Computed values

When ZnGeP2 (P-4m2) is calculated with r²SCAN, the elastic modulus c$_{11}$ is 169 GPa, the elastic modulus c$_{12}$ is 25.7 GPa, the elastic modulus c$_{13}$ is 59.3 GPa, the elastic modulus c$_{33}$ is 138 GPa, the elastic modulus c$_{44}$ is 69.5 GPa and the elastic modulus c$_{66}$ is 37.5 GPa.
We ran r²SCAN on Sr$_2$ZnGe$_2$OS$_6$ (P$\bar{4}$2$_1$m) and found that its elastic modulus c$_{11}$ is 89.0 GPa, its elastic modulus c$_{12}$ is 38.2 GPa, its elastic modulus c$_{13}$ is 26.7 GPa, its elastic modulus c$_{33}$ is 86.3 GPa, its elastic modulus c$_{44}$ is 22.1 GPa and its elastic modulus c$_{66}$ is 26.8 GPa.
When Li$_6$Si$_2$O$_7$ (P$\bar{4}$2$_1$m) is calculated with r²SCAN, the elastic modulus c$_{11}$ is 174 GPa, the elastic modulus c$_{12}$ is 76.1 GPa, the elastic modulus c$_{13}$ is 46.3 GPa, the elastic modulus c$_{33}$ is 127 GPa, the elastic modulus c$_{44}$ is 58.1 GPa and the elastic modulus c$_{66}$ is 94.8 GPa.
We ran r2SCAN+rVV10 and r2SCAN on MgZnTe$_2$ (Pmn2$_1$) and found that its elastic modulus c$_{44}$ is 15.1 GPa, its elastic modulus c$_{55}$ is 14.6 GPa and its elastic modulus c$_{66}$ is 15.7 GPa.
When GaPO$_4$ (C222$_1$) is calculated with r²SCAN, the elastic modulus c$_{11}$ is 38.6 GPa, the elastic modulus c$_{12}$ is 14.9 GPa, the elastic modulus c$_{13}$ is 5.9 GPa, the elastic modulus c$_{22}$ is 40.2 GPa, the elastic modulus c$_{23}$ is 6.4 GPa and the elastic modulus c$_{33}$ is 38.8 GPa.
We ran r2SCAN+U and HSE06 on Bi$_2$FeAlO$_6$ (R3) and found that its elastic modulus c$_{11}$ is 260 GPa, its elastic modulus c$_{12}$ is 121 GPa, its elastic modulus c$_{13}$ is 43.5 GPa, its elastic modulus c$_{33}$ is 187 GPa, its elastic modulus c$_{44}$ is 41.4 GPa and its elastic modulus c$_{14}$ is 29.2 GPa.
We ran r²SCAN on SrCa$_2$WO$_6$ (R3) and found that its elastic modulus c$_{11}$ is 203 GPa, its elastic modulus c$_{12}$ is 99.7 GPa, its elastic modulus c$_{13}$ is 70.3 GPa, its elastic modulus c$_{33}$ is 141 GPa, its elastic modulus c$_{44}$ is 47.3 GPa and its elastic modulus c$_{14}$ is 3.0 GPa.
When In$_3$AsSe$_3$ (Cm) is calculated with r2SCAN+rVV10 and r2SCAN, the elastic modulus c$_{44}$ is 21.5 GPa, the elastic modulus c$_{55}$ is 14.0 GPa, the elastic modulus c$_{66}$ is 10.9 GPa, the elastic modulus c$_{15}$ is 0.3 GPa, the elastic modulus c$_{25}$ is 3.0 GPa and the elastic modulus c$_{35}$ is -9.3 GPa.
When Zn4B6O12S (I-43m) is calculated with r²SCAN, the elastic modulus c$_{11}$ is 298 GPa, the elastic modulus c$_{12}$ is 139 GPa and the elastic modulus c$_{44}$ is 99.3 GPa.
When SrGeS$_2$ (Pm) is calculated with r²SCAN, the elastic modulus c$_{11}$ is 77.1 GPa, the elastic modulus c$_{12}$ is 38.3 GPa, the elastic modulus c$_{13}$ is 25.4 GPa, the elastic modulus c$_{22}$ is 80.5 GPa, the elastic modulus c$_{23}$ is 27.0 GPa and the elastic modulus c$_{33}$ is 96.0 GPa.
When Bi$_3$InS$_6$ (Cmc2$_1$) is calculated with r2SCAN+rVV10 and r2SCAN, the elastic modulus c$_{11}$ is 91.3 GPa, the elastic modulus c$_{12}$ is 30.0 GPa, the elastic modulus c$_{13}$ is 53.2 GPa, the elastic modulus c$_{22}$ is 87.7 GPa, the elastic modulus c$_{23}$ is 41.5 GPa and the elastic modulus c$_{33}$ is 108 GPa.
When epsilon-GaTe (P$\bar{6}$m2) is calculated with r2SCAN+rVV10 and r2SCAN, the elastic modulus c$_{11}$ is 81.1 GPa, the elastic modulus c$_{12}$ is 21.5 GPa, the elastic modulus c$_{13}$ is 9.5 GPa, the elastic modulus c$_{33}$ is 27.6 GPa and the elastic modulus c$_{44}$ is 9.5 GPa.
We ran r2SCAN+U and HSE06 on Fe$_3$Al$_2$Si$_3$O$_{12}$ (Cc) and found that its elastic modulus c$_{11}$ is 307 GPa, its elastic modulus c$_{12}$ is 114 GPa, its elastic modulus c$_{13}$ is 118 GPa, its elastic modulus c$_{22}$ is 312 GPa, its elastic modulus c$_{23}$ is 114 GPa and its elastic modulus c$_{33}$ is 308 GPa.
When Ru2As3P (Pm) is calculated with r²SCAN, the elastic modulus c$_{11}$ is 344 GPa, the elastic modulus c$_{12}$ is 112 GPa, the elastic modulus c$_{13}$ is 106 GPa, the elastic modulus c$_{22}$ is 280 GPa, the elastic modulus c$_{23}$ is 43.3 GPa and the elastic modulus c$_{33}$ is 416 GPa.
When Na2O2 (P-62m) is calculated with r²SCAN, the elastic modulus c$_{11}$ is 109 GPa, the elastic modulus c$_{12}$ is 38.2 GPa, the elastic modulus c$_{13}$ is 27.1 GPa, the elastic modulus c$_{33}$ is 114 GPa and the elastic modulus c$_{44}$ is 30.9 GPa.
When ScAs3O9 (Cc) is calculated with r²SCAN, the elastic modulus c$_{44}$ is 30.1 GPa, the elastic modulus c$_{55}$ is 28.0 GPa, the elastic modulus c$_{66}$ is 40.8 GPa, the elastic modulus c$_{15}$ is -11.4 GPa, the elastic modulus c$_{25}$ is -2.3 GPa and the elastic modulus c$_{35}$ is -2.8 GPa.
We ran r2SCAN+U and HSE06 on In$_3$MoO$_7$ (P2$_1$) and found that its elastic modulus c$_{44}$ is 78.7 GPa, its elastic modulus c$_{55}$ is 75.7 GPa, its elastic modulus c$_{66}$ is 69.7 GPa, its elastic modulus c$_{15}$ is -14.7 GPa, its elastic modulus c$_{25}$ is 16.8 GPa and its elastic modulus c$_{35}$ is -1.8 GPa.
We ran r2SCAN+rVV10 and r2SCAN on wurtzite AgI and found that its elastic modulus c$_{11}$ is 37.0 GPa, its elastic modulus c$_{12}$ is 30.1 GPa, its elastic modulus c$_{13}$ is 28.3 GPa, its elastic modulus c$_{33}$ is 42.7 GPa and its elastic modulus c$_{44}$ is 3.3 GPa. Measurements on it find a C11 of 29.3 GPa (β, single crystal, 298 K, constant electric field), a C12 of 21.3 GPa (295 K), a C13 of 19.6 GPa (β, single crystal, 298 K, constant electric field), a C33 of 35.4 GPa (wurtzite, 298 K) and a C44 of 3.7 GPa (wurtzite, 298 K).
When Cd$_4$BeTe$_5$ (I$\bar{4}$) is calculated with r2SCAN+rVV10 and r2SCAN, the elastic modulus c$_{16}$ is 6.3 GPa.
When Cu$_2$Al$_2$Se$_3$S (C2) is calculated with r²SCAN, the elastic modulus c$_{11}$ is 120 GPa, the elastic modulus c$_{12}$ is 62.3 GPa, the elastic modulus c$_{13}$ is 47.1 GPa, the elastic modulus c$_{22}$ is 102 GPa, the elastic modulus c$_{23}$ is 60.9 GPa and the elastic modulus c$_{33}$ is 120 GPa.
We ran r²SCAN on ZnGaON (Pmc2$_1$) and found that its elastic modulus c$_{44}$ is 47.8 GPa, its elastic modulus c$_{55}$ is 60.2 GPa and its elastic modulus c$_{66}$ is 67.1 GPa.
We ran r²SCAN on Ba$_3$SrZn$_2$W$_2$O$_{12}$ (R3m) and found that its elastic modulus c$_{11}$ is 247 GPa, its elastic modulus c$_{12}$ is 102 GPa, its elastic modulus c$_{13}$ is 86.2 GPa, its elastic modulus c$_{33}$ is 263 GPa, its elastic modulus c$_{44}$ is 55.9 GPa and its elastic modulus c$_{14}$ is -22.1 GPa.
We ran r²SCAN on KAg$_2$PS$_4$ (I$\bar{4}$2m) and found that its elastic modulus c$_{11}$ is 72.5 GPa, its elastic modulus c$_{12}$ is 48.4 GPa, its elastic modulus c$_{13}$ is 34.0 GPa, its elastic modulus c$_{33}$ is 38.7 GPa, its elastic modulus c$_{44}$ is 16.4 GPa and its elastic modulus c$_{66}$ is 25.8 GPa.
When Sr2CdAs2 (Cmc21) is calculated with r2SCAN+rVV10 and r2SCAN, the elastic modulus c$_{11}$ is 103 GPa, the elastic modulus c$_{12}$ is 31.0 GPa, the elastic modulus c$_{13}$ is 28.1 GPa, the elastic modulus c$_{22}$ is 77.0 GPa, the elastic modulus c$_{23}$ is 31.0 GPa and the elastic modulus c$_{33}$ is 56.2 GPa.
We ran r²SCAN on PbReO$_4$Cl (Pmn2$_1$) and found that its elastic modulus c$_{11}$ is 60.8 GPa, its elastic modulus c$_{12}$ is 18.1 GPa, its elastic modulus c$_{13}$ is 11.6 GPa, its elastic modulus c$_{22}$ is 61.9 GPa, its elastic modulus c$_{23}$ is 16.3 GPa and its elastic modulus c$_{33}$ is 26.8 GPa.
When YNbIr$_2$Sb$_2$ (Pmn2$_1$) is calculated with r²SCAN, the elastic modulus c$_{11}$ is 243 GPa, the elastic modulus c$_{12}$ is 96.3 GPa, the elastic modulus c$_{13}$ is 101 GPa, the elastic modulus c$_{22}$ is 220 GPa, the elastic modulus c$_{23}$ is 92.8 GPa and the elastic modulus c$_{33}$ is 238 GPa.
We ran r²SCAN on Be$_2$SeS (I$\bar{4}$2d) and found that its elastic modulus c$_{11}$ is 149 GPa, its elastic modulus c$_{12}$ is 57.7 GPa, its elastic modulus c$_{13}$ is 58.0 GPa, its elastic modulus c$_{33}$ is 149 GPa, its elastic modulus c$_{44}$ is 78.8 GPa and its elastic modulus c$_{66}$ is 78.4 GPa.
When AgNi$_2$RuO$_6$ (R3) is calculated with r2SCAN+U and HSE06, the elastic modulus c$_{11}$ is 269 GPa, the elastic modulus c$_{12}$ is 139 GPa, the elastic modulus c$_{13}$ is 124 GPa, the elastic modulus c$_{33}$ is 233 GPa, the elastic modulus c$_{44}$ is 75.0 GPa and the elastic modulus c$_{14}$ is 0.1 GPa.
When GaSbO4 (I41md) is calculated with r²SCAN, the elastic modulus c$_{11}$ is 438 GPa, the elastic modulus c$_{12}$ is 13.6 GPa, the elastic modulus c$_{13}$ is 154 GPa, the elastic modulus c$_{33}$ is 450 GPa, the elastic modulus c$_{44}$ is 113 GPa and the elastic modulus c$_{66}$ is 50.7 GPa.
When VMoO$_5$ (Cm) is calculated with r2SCAN+U and HSE06, the elastic modulus c$_{11}$ is 164 GPa, the elastic modulus c$_{12}$ is 76.5 GPa, the elastic modulus c$_{13}$ is 52.6 GPa, the elastic modulus c$_{22}$ is 335 GPa, the elastic modulus c$_{23}$ is 37.5 GPa and the elastic modulus c$_{33}$ is 112 GPa.
We ran r²SCAN on Al4CO4 (Cmc21) and found that its elastic modulus c$_{44}$ is 90.9 GPa, its elastic modulus c$_{55}$ is 78.8 GPa and its elastic modulus c$_{66}$ is 65.7 GPa.
When Na2ZnGeO4 (Pc) is calculated with r²SCAN, the elastic modulus c$_{11}$ is 111 GPa, the elastic modulus c$_{12}$ is 40.6 GPa, the elastic modulus c$_{13}$ is 67.7 GPa, the elastic modulus c$_{22}$ is 111 GPa, the elastic modulus c$_{23}$ is 80.7 GPa and the elastic modulus c$_{33}$ is 125 GPa.